DFT results

| compound | symmetry | experiment | method | result |
|---|---|---|---|---|
| Li3Cu2Ag4Al3 | I4/mmm | - | DFT (r2SCAN) | modulus of rigidity (G) 39 GPa; Young's modulus 101 GPa |
| Li2BaZnAs2 | C2/m | - | DFT-PBE | D_calc 4.58 g/cm³; energy relative to the most stable decomposition products 36 meV per atom; cohesion energy 2.79 eV/atom |
| Gd₃AlO₆ | Cmc2₁ | - | DFT (r2SCAN) | D_calc 7.24 g/cm³; energy relative to the most stable decomposition products 12 meV per atom; cohesion energy 6.91 eV/atom |
| LiGaO2 | P3121 | LiGaO2 (Pna21): volume = 10.75 Å³/atom (diffraction) | DFT (r2SCAN) | mean atomic volume 10.4 A^3/atom |